Simulation summary

Within DFT (PBEsol), NaMgSb in P4/nmm, no. 129 is found to have a density of 3.465 g/cm³, a mean distance to the nearest neighbour of 2.980 Å, a lattice constant a of 4.611 Å, a lattice constant c of 7.623 Å and a mean distance from Sb to its 9 nearest neighbours of 3.148 Å. In the lab, NaMgSb (P4/nmm) shows a = 4.653, c = 7.64 Å (diffraction).

HfTi in P-3m1, no. 164 (2/2 SL) was studied in DFT (PBEsol), where its density equals 9.799 g/cm³, its mean distance to the nearest neighbour equals 2.887 Å, its lattice constant a equals 3.046 Å, its lattice constant c equals 9.549 Å, its mean distance from Hf to its 12 nearest neighbours equals 3.045 Å and its mean distance from Ti to its 12 nearest neighbours equals 2.966 Å.

Within DFT (PBEsol), SiGe in I-4m2, no. 119 (3/3 SL) is found to have a density of 3.926 g/cm³, a mean distance to the nearest neighbour of 2.390 Å, a lattice constant a of 3.925 Å, a lattice constant c of 16.59 Å, a mean distance from Si to its 4 nearest neighbours of 2.380 Å and a mean distance from Ge to its 4 nearest neighbours of 2.422 Å.

Cs<sub>2</sub>SnPbCl<sub>6</sub> in P4/mmm, no. 123 (1/1 SL) was studied in DFT (PBEsol), where its density equals 3.854 g/cm³, its mean distance to the nearest neighbour equals 3.001 Å, its lattice constant a equals 5.577 Å, its lattice constant c equals 11.14 Å, its mean distance from Sn to its 6 nearest neighbours equals 2.775 Å and its mean distance from Pb to its 6 nearest neighbours equals 2.800 Å.

WMoSe4 in P-6m2 was studied in PBE+D3(BJ), where its density equals 8.325 g/cm³, its mean distance to the nearest neighbour equals 2.532 Å, its lattice constant a equals 3.279 Å, its lattice constant c equals 12.76 Å and its mean distance from Se to its 3 nearest neighbours equals 2.532 Å.

Within DFT (PBE), ZnHg<sub>2</sub>STe<sub>2</sub> in P3m1, no. 156 is found to have a density of 6.729 g/cm³, a mean distance to the nearest neighbour of 2.675 Å, a lattice constant a of 4.423 Å, a lattice constant c of 10.98 Å and a mean distance from Zn to its 4 nearest neighbours of 2.624 Å.

Within DFT (PBE), NiPd in P-3m1, no. 164 (4/4 SL) is found to have a density of 10.27 g/cm³, a mean distance to the nearest neighbour of 2.554 Å, a lattice constant a of 2.682 Å, a lattice constant c of 17.14 Å, a mean distance from Ni to its 12 nearest neighbours of 2.591 Å and a mean distance from Pd to its 12 nearest neighbours of 2.737 Å.

Within DFT (PBE), elemental ruthenium (Ru) in Fm-3m, no. 225 is found to have a density of 12.14 g/cm³, a mean distance to the nearest neighbour of 2.694 Å, a lattice constant a of 3.810 Å and a mean distance from Ru to its 12 nearest neighbours of 2.694 Å. Measurements on Ru (close-packed hexagonal, P63/mmc) find a density of 12.37 g/cm³ (298 K).

Within DFT (PBE), ZnCdTe<sub>2</sub> in P3m1, no. 156 (2/2 SL) is found to have a density of 5.471 g/cm³, a mean distance to the nearest neighbour of 2.743 Å, a lattice constant a of 4.510 Å, a lattice constant c of 14.92 Å, a mean distance from Zn to its 4 nearest neighbours of 2.722 Å and a mean distance from Cd to its 4 nearest neighbours of 2.830 Å.

HfSnS<sub>3</sub>Se in P3m1, no. 156 was studied in PBE+D3(BJ), where its density equals 5.707 g/cm³, its mean distance to the nearest neighbour equals 2.580 Å, its lattice constant a equals 3.663 Å, its lattice constant c equals 11.83 Å and its mean distance from Hf to its 6 nearest neighbours equals 2.602 Å.

Within DFT (PBEsol), omeiite (OsAs2) in Pnnm is found to have a density of 11.16 g/cm³, a mean distance to the nearest neighbour of 2.442 Å, a lattice constant a of 5.428 Å, a lattice constant b of 6.194 Å, a lattice constant c of 3.010 Å and a mean distance from As to its 4 nearest neighbours of 2.476 Å. Experimentally, OsAs2 (Pnnm) has a density of 11.191 g/cm³ (loellingite) and a = 5.412, b = 6.19, c = 3.013 Å (on the paper's own axes).

Within DFT (r2SCAN), MoW<sub>3</sub> in R-3m, no. 166 is found to have a density of 16.97 g/cm³, a mean distance to the nearest neighbour of 2.736 Å, a lattice constant a of 8.956 Å, a lattice constant c of 2.736 Å and a mean distance from Mo to its 8 nearest neighbours of 2.740 Å.

Within DFT (PBE), Ba<sub>6</sub>PNBi<sub>2</sub> in P-6m2, no. 187 (2/2 SL) is found to have a density of 5.433 g/cm³, a mean distance to the nearest neighbour of 3.055 Å, a lattice constant a of 7.934 Å, a lattice constant c of 14.43 Å, a mean distance from N to its 6 nearest neighbours of 2.750 Å and a mean distance from P to its 6 nearest neighbours of 3.015 Å.

Ba2F2IBr in P21/m (2 + 2 superlattice) was studied in DFT (PBE), where its density equals 5.101 g/cm³, its mean distance to the nearest neighbour equals 2.943 Å, its lattice constant a equals 7.992 Å, its lattice constant b equals 4.592 Å, its lattice constant c equals 9.216 Å and its β of the conventional cell equals 90.45 °.

Within DFT (PBEsol), AlInGaP<sub>3</sub> in Pc, no. 7 (2/2 SL) is found to have a density of 3.853 g/cm³, a mean distance to the nearest neighbour of 2.383 Å, a lattice constant a of 9.696 Å, a lattice constant b of 7.912 Å, a lattice constant c of 6.841 Å and a β of the conventional cell of 90.04 °.

Within DFT (PBEsol), Bi<sub>2</sub>ScAlO<sub>6</sub> in R3, no. 146 (2/2 SL) is found to have a density of 7.922 g/cm³, a mean distance to the nearest neighbour of 2.030 Å, a lattice constant a of 5.539 Å, a lattice constant c of 27.73 Å, a mean distance from Al to its 6 nearest neighbours of 1.952 Å and a mean distance from Sc to its 6 nearest neighbours of 2.087 Å.